Calculated properties

Within LDA, L12 Ni3Sn is found to have a mean Fermi velocity of 1.448 10⁵ m/s.

Within PBEsol, In5N2Sb3 (Imm2) is found to have a density of states within about 0.2 eV of the Fermi level of 0.160 states/eV per atom.

Within PBEsol, lead molybdenum fluoride (PbMoF6) (P312, no. 149) (-3% uniaxial strain parallel to [0001]) is found to have a largest spin moment on one atom of 1.649 μB, an energy relative to the unstrained cell of 1.001 meV/atom and a uniaxial stress, positive in tension of -0.752 GPa.

Within r2SCAN+rVV10, intermetallic Nb8Fe (Fmmm, no. 69) (pressurized to 4 GPa) is found to have a density of states within about 0.2 eV of the Fermi level of 0.937 states/eV per atom.

Mn5Si2Al (I4/mmm, no. 139) (same cell size and shape as Mn5Ga2Al) was studied in v2-sregTM, where its net moment equals 1.04 μB/atom.

Within r2SCAN, radium lanthanum osmium oxide (Ra2LaOsO6) (Fm-3m, no. 225) (+2% (001) biaxial strain) is found to have an onset of strong absorption (10 per μm) of 3.174 eV, a reflectance at 589 nm of 17.11 %, a refractive index at 589 nm of 2.411, an extinction coefficient at 589 nm of 0.001, a refractive index at 193 nm of 2.753 and an extinction coefficient at 193 nm of 1.166.

Within MS-PBEl, BaCoGa6 (P4/mmm) is found to have a density of states within about 0.2 eV of the Fermi level of 0.443 states/eV per atom.

intermetallic Mo5Ru (C2/m, no. 12) was studied in r2SCAN, where its density of states within about 0.2 eV of the Fermi level equals 0.732 states/eV per atom.

magnesium zinc cadmium sulfide (Mg4ZnCdS6) (C2, no. 5) was studied in PBEsol (remark: doubtful), where its mean electron mass equals 0.32 m_e.

Within mTASK, MgSnPBi (I2_12_12_1, no. 24) is found to have a theoretical smallest direct gap of 1.085 eV.

Measurements on C10H10Cl4N2Pt (C2/m) at ambient pressure find a volume of 11.74 Å³/atom (173 K, diffraction). Within r2SCAN+D3(BJ), C10H10Cl4N2Pt (C2/m) (at 2 GPa) is found to have a volume of 10.6 Å³/atom.

Within HSE06, palladium nickel platinum germanide (Pd2NiPtGe2) (P-4m2, no. 115) (remark: doubtful: it includes the strain energy of another functional's geometry) is found to have an energy of formation of -0.62 eV/atom.

Within TM, Hg2ZnSb2 (P3m1) (-1% biaxial strain in the (0001) plane) is found to have a density of states within about 0.2 eV of the Fermi level of 0.388 states/eV per atom, an energy relative to the unstrained cell of 2.281 meV/atom and a mean in-plane stress, positive in tension of -0.616 GPa.

intermetallic Pd20AgAu3 (I4/mmm, no. 139) was studied in r2SCAN+SOC, where its density of states within about 0.4 eV of the Fermi level equals 1.367 states/eV per atom.

Within PET-OMat-S (machine-learned potential), titanium tantalum niobium carbide (Ti2TaNbC3) (Cm, no. 8) is found to have an energy of formation of -0.76 eV/atom.

CuGeF6 (P-1) was studied in PBEsol, where its net moment equals 0.12 μB/atom.